Calculations on AlB2-type magnesium diboride in P6/mmm with HSEsol yield an elastic modulus C33 of 286 GPa, an elastic modulus C44 of 79.9 GPa and an elastic modulus C66 of 190 GPa. Calculations on Os (osmium) in P63/mmc with rev-vdW-DF2 yield an elastic modulus C33 of 846 GPa, an elastic modulus C44 of 260 GPa and an elastic modulus C66 of 262 GPa. Measurements on Os (P63/mmc) find a C33 of 819.9 GPa (single crystal, 300 K), a C44 of 259.2 GPa (single crystal, 300 K) and a C66 of 268 GPa (single crystal). Calculations on fluorite-type In2Au with r2SCAN meta-GGA yield an elastic modulus C33 of 91.4 GPa, an elastic modulus C44 of 24.5 GPa and an elastic modulus C66 of 24.5 GPa. Calculations on RTP (rubidium titanyl phosphate) with BEEF-vdW yield an elastic modulus C33 of 134 GPa, an elastic modulus C44 of 47.9 GPa and an elastic modulus C66 of 42.6 GPa. Calculations on beta-brass (ZnCu) in Pm-3m with rVV10 yield an elastic modulus C33 of 121 GPa, an elastic modulus C44 of 81.2 GPa and an elastic modulus C66 of 81.2 GPa. As measured, it has a C44 of 82 GPa (B2, single crystal, 298 K). With r2SCAN+U, we obtain for Al2Mn3Si3O12 in Ia-3d an elastic modulus C33 of 309 GPa, an elastic modulus C44 of 93.1 GPa and an elastic modulus C66 of 93.1 GPa. In experiments on it, the C44 is 95.2 GPa (spessartite, garnet, single crystal, 298 K, 95 mol% spessartite). Calculations on HoPO4 (holmium orthophosphate) in I41/amd with rVV10 yield an elastic modulus C33 of 358 GPa, an elastic modulus C44 of 74.3 GPa and an elastic modulus C66 of 18.3 GPa. With rev-vdW-DF2, we obtain for wurtzite cadmium sulphide an elastic modulus C33 of 88.6 GPa, an elastic modulus C44 of 13.6 GPa and an elastic modulus C66 of 14.9 GPa. As measured, it has a C33 of 93.8 GPa (hexagonal, single crystal, constant electric field), a C44 of 15 GPa (hexagonal, class 6mm) and a C66 of 16.05 GPa (hexagonal, single crystal). Calculations on rock-salt silver(I) bromide with HSEsol yield an elastic modulus C33 of 71.8 GPa, an elastic modulus C44 of 8.3 GPa and an elastic modulus C66 of 8.3 GPa. Measurements on AgBr (Fm-3m) find a C44 of 7.2 GPa (single crystal, 293 K, ultrasonic). Calculations on monoclinic lead chromate with BEEF-vdW yield an elastic modulus C33 of 44.8 GPa, an elastic modulus C44 of 21.2 GPa and an elastic modulus C66 of 15.6 GPa. Calculations on huanzalaite (magnesium tungsten oxide) with DFT (PBE) yield an elastic modulus C33 of 267 GPa, an elastic modulus C44 of 65.2 GPa and an elastic modulus C66 of 32.6 GPa. Calculations on tongbaite (chrome carbide) with DFT-LDA yield an elastic modulus C33 of 571 GPa, an elastic modulus C44 of 263 GPa and an elastic modulus C66 of 275 GPa. With HSE06 hybrid DFT, we obtain for titanium silicocarbide MAX phase an elastic modulus C33 of 397 GPa, an elastic modulus C44 of 170 GPa and an elastic modulus C66 of 155 GPa. With vdW-DF-cx, we obtain for rock-salt EuSe in Fm-3m an elastic modulus C33 of 139 GPa, an elastic modulus C44 of 22.6 GPa and an elastic modulus C66 of 22.6 GPa. Measurements on it find a C44 of 22.8 GPa (NaCl type, single crystal). Calculations on HfGeO4 in I41/a with revPBE+D3 yield an elastic modulus C33 of 312 GPa, an elastic modulus C44 of 73.6 GPa and an elastic modulus C66 of 95.4 GPa. Calculations on NaCl-type lanthanum monosulfide with BEEF-vdW yield an elastic modulus C33 of 186 GPa, an elastic modulus C44 of 22.9 GPa and an elastic modulus C66 of 22.9 GPa.